Computed values

Experiment gives S (Fddd) a highest zone-centre phonon of 477 cm⁻¹ (the highest of the modes with A_g symmetry, below 20 K, by vibrational spectroscopy). We ran r²SCAN+D3(BJ) on S (P3₂21) (remark: without LO-TO splitting) and found that its highest phonon wavenumber at q = 0 (without LO–TO splitting) is 507 cm⁻¹. We ran PET-MAD-S 1.6 (machine-learned potential) on KTlBa2Br6 (R3) (remark: without LO-TO splitting) and found that its highest phonon wavenumber at q = 0 (without LO–TO splitting) is 133 cm⁻¹. When Nb (Fddd) (+1.5% biaxial strain in the (010) plane, other dimensions held) is calculated with PET-OMAD-S (machine-learned potential) (remark: without LO-TO splitting), the highest phonon wavenumber at q = 0 (without LO–TO splitting) is 195 cm⁻¹. When HfSnGe₂O₈ (I4̄) is calculated with PET-MAD-S 1.6 (machine-learned potential) (remark: without LO-TO splitting), the highest phonon wavenumber at q = 0 (without LO–TO splitting) is 794 cm⁻¹. We ran GGA-PBEsol on Lu₂Pd₂Ge (Immm) (remark: without LO-TO splitting) and found that its highest phonon wavenumber at q = 0 (without LO–TO splitting) is 228 cm⁻¹. We ran SevenNet-l3i5 (machine-learned potential) on ScCoH₆ (R3̄m) (remark: without LO-TO splitting) and found that its highest phonon wavenumber at q = 0 (without LO–TO splitting) is 1991 cm⁻¹. Measurements on SO2 (Aea2) at ambient pressure find a highest zone-centre phonon of 1322 cm⁻¹ (infrared absorption). We ran HSE06+D3(BJ) on SO₂ (P2₁2₁2₁) (at 8 GPa) (remark: without LO-TO splitting) and found that its highest phonon wavenumber at q = 0 (without LO–TO splitting) is 1373 cm⁻¹. We ran r²SCAN on δ-AuSn (P6₃/mmc) (+3% uniaxial strain along [1-100], other dimensions held) (remark: without LO-TO splitting) and found that its highest phonon wavenumber at q = 0 (without LO–TO splitting) is 154 cm⁻¹. When ZnTiGa₂ (P4/mmm) is calculated with HSE03 (remark: without LO-TO splitting), the highest phonon wavenumber at q = 0 (without LO–TO splitting) is 271 cm⁻¹. When SrAl₂S₂Se₂ (Cccm) is calculated with r²SCAN (remark: without LO-TO splitting), the highest phonon wavenumber at q = 0 (without LO–TO splitting) is 485 cm⁻¹. We ran GGA-PBEsol on Co2FeSi (Fm-3m) (+2.25% biaxial strain in the (001) plane, other dimensions held) (remark: without LO-TO splitting) and found that its highest phonon wavenumber at q = 0 (without LO–TO splitting) is 303 cm⁻¹. We ran HSE on Ti₆N (P3̄1m) (remark: without LO-TO splitting) and found that its highest phonon wavenumber at q = 0 (without LO–TO splitting) is 561 cm⁻¹. We ran HSE on CuPd₂In (Fm3̄m) (on the lattice of HfPd2In) (remark: without LO-TO splitting) and found that its highest phonon wavenumber at q = 0 (without LO–TO splitting) is 130 cm⁻¹. We ran GGA-PBEsol on RbMg4P2As (P4/mmm) (+2.4% uniaxial strain along [100]) (remark: without LO-TO splitting) and found that its highest phonon wavenumber at q = 0 (without LO–TO splitting) is 348 cm⁻¹. When FeSi-type RuSi (P2₁3) (-1% uniaxial strain along [110]) is calculated with GGA-PBEsol (remark: without LO-TO splitting), the highest phonon wavenumber at q = 0 (without LO–TO splitting) is 451 cm⁻¹. When Sn₇Ge (Cm) is calculated with GGA-PBEsol (remark: without LO-TO splitting), the highest phonon wavenumber at q = 0 (without LO–TO splitting) is 207 cm⁻¹.